Simulation summary

GGA-PBEsol gives Ag_{Mn} in MnTiO3-II (1-in-8 replacement) a total magnetization of the cell of 4 Bohr magnetons and a largest atomic spin magnetic moment of 3.778 Bohr magnetons.
PBE+D3(BJ) gives v_{S}⁰ in hexagonal TaMoS2Se2 [P-6m2] (24-atom simulation cell) a mean density of states in a window of roughly ±0.4 eV centred on E_F of 0.251 states/eV per atom.
rev-vdW-DF2 predicts that hexagonal CrVSe2Te2 [P-6m2] has a unit-cell edge length a of 3.362 angstrom and a lattice constant c of 13.30 angstrom.
HSEsol predicts that v_{Mg}⁰ (site 1 of 2) in orthorhombic CaMg3H8 [Immm] (24-atom simulation cell) has a calculated largest E_g near the Fermi energy of 1.406 eV and a calculated energy gap between occupied and unoccupied states of 1.406 eV.
WC predicts that a (010)-oriented surface of thenardite (Na2SO4) [Fddd] (film 7.1 angstroms in thickness) has an EA of 1.38 eV.
PBE0@PBE predicts that a sheet of In2SeS [C2/m] (2 layers) has a calculated E_g^dir of 3.025 eV.
vdW-DF gives Va_{N}⁰ (next to 3 Mo and 3 V) in trigonal VMo3N4 [P-3m1] (supercell size: 32 atoms, reference: pure elements) (remark: doubtful: it includes the strain energy of another functional's geometry) a defect formation enthalpy ΔH_f of 2.30 eV.
PW91 predicts that the tetragonal Li3PS4 (100) surface [I-42m] (film 11.1 angstroms in thickness) (remark: doubtful: it includes the strain energy of another functional's geometry) has a specific surface energy of 0.44 J/m^2.
r²SCAN predicts that cubic Na4MoWO8 [F-43m] has a mass density of 4.437 g cm⁻³, a mean NN distance of 1.950 angstrom, a unit-cell edge length a of 9.078 angstrom, a mean bond length at the W site for 4-fold coordination of 1.784 angstrom and a mean bond length at the Mo site for 4-fold coordination of 1.774 angstrom.
GGA-PBEsol predicts that Al_{Ga} in hexagonal GaN (1-in-18 replacement) has a substitutional energy of -1.75 eV.
GGA-PBE predicts that a sheet of Sc4Sb4SeS5Te6 (remark: doubtful: it includes the strain energy of another functional's geometry) has a ΔH_f of -0.80 eV/atom.
PET-OMat-S (machine-learned potential) predicts that the trigonal Zr2VN3 (10-10) surface [P-3m1] (film 5.4 angstroms in thickness) has a specific surface energy of 2.06 J/m^2.
In experiments on MgO (Fm-3m), the surface energy is 1.2 J/m² (experimental). r²SCAN+D4 gives the wurtzite MgO (11-20) surface (film 16.5 angstroms in thickness) a specific surface energy of 1.63 J/m^2.
LDA predicts that the theta-Al2O3 (100) surface (film 11.4 angstroms in thickness) has a mean NN distance of 1.778 angstrom, a geometric slab thickness excluding atomic radii of 9.531 angstrom and a min. internuclear distance of 1.743 angstrom.
r²SCAN predicts that S_{Cu}⁰ in rhombohedral CuCrS2 [R3m] (supercell size: 28 atoms, reference: pure elements) (remark: doubtful: it includes the strain energy of another functional's geometry) has a defect formation enthalpy ΔH_f of 2.35 eV.
PBE+D3(BJ) predicts that a sheet of rhombohedral ZnTiSb2 [R3m] (2 layers thick) has a mean NN distance of 2.649 angstrom, a thickness between the outermost atoms of 10.44 angstrom and a mean spacing of neighbouring layers of 6.667 angstrom.
LDA predicts that the rhombohedral IrCo (11-20) surface [R-3m] (film 7.8 angstroms in thickness) has a work function of 4.96 eV.
Experimentally, bulk MgSiN2 (Pna21) has a band gap of 5.6 eV (X-ray emission and absorption). GGA-PBEsol predicts that the orthorhombic MgSiN2 (100) surface (film 10.6 angstroms in thickness) has a calculated VBM–CBM gap of 2.22 eV.
MACE-MPA-0 (machine-learned potential) gives monoclinic Sc2AlInN4 [P2/m] a B_0 of 201 GPa.
PET-OMat-S (machine-learned potential) predicts that v_{N}⁰ (next to 6 W) in hexagonal W2MoN3 [P-6m2] (supercell size: 24 atoms, reference: pure elements) has a defect formation enthalpy ΔH_f of 0.42 eV.
r²SCAN+rVV10 gives orthorhombic ZrNb2CN2 [Immm] (remark: doubtful: it includes the strain energy of another functional's geometry) a ΔH_f of -1.32 eV/atom.
PET-OMat-S+D3(BJ) (machine-learned potential) gives Cd4STe3 [Pmm2] a Θ_D (elastic) of 161.7 K.
PBE+D3(BJ) gives tetragonal SiAl7 [P4/mmm] a mean density of states in a window of roughly ±0.4 eV centred on E_F of 0.411 states/eV per atom.
r²SCAN gives a sheet of orthorhombic ordered W0.5Mo0.5Te2 [Pmn2_1] (4 layers thick) a work function of 4.55 eV.
Measurements on LaH3O3 (P63/m) find a formation enthalpy of -1410 kJ/mol (298.15 K). GGA-PBEsol predicts that hexagonal LaH3O3 has a ΔH_f of -2.03 eV/atom.
GGA-PBEsol gives the β-Ge3N4 (0001) surface (film 6.2 angstroms in thickness) a mean NN distance of 1.783 angstrom, a geometric slab thickness excluding atomic radii of 5.258 angstrom and a min. internuclear distance of 1.732 angstrom.
Experimentally, AgNO2 (Imm2) has a = 3.528, b = 6.172, c = 5.181 Å (diffraction, on the paper's own axes). r²SCAN+D3(BJ) predicts that AgNO2 [Imm2] has a unit-cell edge length a of 3.191 angstrom, a lattice constant b of 6.324 angstrom and a lattice constant c of 5.123 angstrom.
rev-vdW-DF2 predicts that a sheet of orthorhombic ordered GeS0.5Se0.5 [Pmc2_1] (3 layers thick) has a mean NN distance of 2.485 angstrom, a thickness between the outermost atoms of 13.40 angstrom and a mean spacing of neighbouring layers of 5.388 angstrom.
PW91 predicts that the cubic AgSe (110) surface [F-43m] (film 14.8 angstroms in thickness) (remark: doubtful: it includes the strain energy of another functional's geometry) has a specific surface energy of 0.26 J/m^2.
GGA-PBE predicts that tetragonal PbSnSe2 [P4/nmm] has a unit-cell edge length a of 4.327 angstrom, a lattice constant c of 12.31 angstrom, a mass density of 6.973 g cm⁻³, a mean NN distance of 3.006 angstrom and a min. internuclear distance of 2.951 angstrom.
When ZrC (Fm-3m) is measured, the mean surface energy is 0.9 J/m². optB88-vdW gives the cubic ZrC (001) surface (film 18.8 angstroms in thickness) (remark: doubtful: it includes the strain energy of another functional's geometry) a specific surface energy of 1.87 J/m^2.
LDA gives a neutral As vacancy (site 2 of 5) in In3Ga3As5Sb [P3m1] (48-atom cell) (remark: doubtful: the moment doesn't fit the electron count, so bands are partly filled on this k-mesh) a total magnetization of the cell of 0.555 Bohr magnetons and a largest atomic spin magnetic moment of 0.054 Bohr magnetons.